PET-OMat-S (machine-learned potential) gives sulfur (space group P3221, No. 154) (remark: doubtful: the cell is unstable against strain in DFT) a single-crystal elastic constant C44 of 0.46 GPa and a ν (Hill average) of 0.240. In the lab, S (amorphous, glassy) shows a Poisson's ratio of 0.379 (273 K). DFT-PBE gives O3-NaScO2 (space group R-3m, No. 166) (+1.2% uniaxial deformation along [0001]) a unit-cell edge length a of 3.181 Å, a c lattice constant of 16.63 Å, a D_calc of 3.416 g/cm3, an average distance from each atom to its closest neighbor of 2.231 Å, a distance from oxygen to the closest atom in its first coordination shell of 2.151 Å and a distance from oxygen to the furthest atom in its first coordination sphere of 2.151 Å. Experimentally, unstrained NaScO2 (R-3m) has a = 3.166, c = 16.27 Å (diffraction).